{"formula": "BiC2O3", "sg": "C2/m, monoclinic", "xc": "OFR2", "calculated band-gap energy [eV]": 2.29}
{"formula": "Ca5SeS3Te", "sg": "Cm", "xc": "r²SCAN", "calculated band-gap energy [eV]": 2.42}
{"formula": "cuprite (copper(I) oxide)", "case": "[110] axis strained by +3%, remaining dimensions unchanged", "xc": "HSE", "calculated band-gap energy [eV]": 1.97, "expt.": "unstrained Cu2O (cuprite, Pn-3m): band gap 2.0 eV"}
{"formula": "zinc aluminate spinel", "case": "-3% equibiaxial strain in (110), other strain components zero", "xc": "HSE", "calculated band-gap energy [eV]": 6.38}
{"formula": "ordered Sn0.5Ge0.5S0.5Se0.5", "sg": "Pmn2_1, orthorhombic", "xc": "r²SCAN", "calculated band-gap energy [eV]": 1.16}
{"formula": "AlAsIn3N2P", "sg": "P1, triclinic", "case": "[001] axis strained by -3%, remaining dimensions unchanged", "xc": "r²SCAN", "calculated band-gap energy [eV]": 0.65}
{"formula": "KBaYWO6", "sg": "F-43m", "xc": "PBEsol0", "calculated band-gap energy [eV]": 4.56}
{"formula": "SrTe", "sg": "P63/mmc", "xc": "revPBE0", "calculated band-gap energy [eV]": 3.35, "expt.": "SrTe (Fm-3m): smallest direct gap 3.6 eV (optical spectroscopy)"}